RPBE run on tetragonal SrCo₂As₂(101) slab in I4/mmm, slab thickness = 11.3 Å (remark: doubtful: it includes the strain energy of another functional's geometry) finished: E_surf = 0.75 J/m^2
GGA-PBE run on Na2CdSnS4 in I-42m, (001) surface, 9.9 Å film (remark: doubtful: it includes the strain energy of another functional's geometry) finished: E_surf = 0.70 J/m^2
GGA-PBE run on orthorhombic Hg₂MgSTe₂(100) slab in Imm2, slab thickness = 4.5 Å finished: conduction band minimum below the vacuum level = 4.11 eV
optB86b-vdW run on monoclinic ordered PtNiGe₀.₇₅Si₁.₂₅ in Pm finished: electronic density of states near the Fermi level (within about 0.4 eV) = 0.289 states/eV per atom
GGA-PBEsol run on AlCu, slab model of the (100) surface, around 11 Å in thickness finished: work function Φ = 4.67 eV
GGA-PBEsol run on AuCuSn2 in P-6m2, neutral Sn vacancy (next to 6 Au), 32-atom cell, from the pure elements (remark: doubtful) finished: ΔEf = 1.52 eV
rev-vdW-DF2 run on rhombohedral C (carbon) in R-3m, two-dimensional structure, number of layers: 1 finished: work function Φ = 4.39 eV [experimental value: C (P63/mmc): work function 4.8 eV (film, 7 layers, Kelvin probe force microscopy in ultra-high vacuum)]
GGA-PBEsol run on rhombohedral HfZrCN in R3m, S replacing C, on 1 of 7 sublattice sites finished: electronic density of states near the Fermi level (within about 0.4 eV) = 0.248 states/eV per atom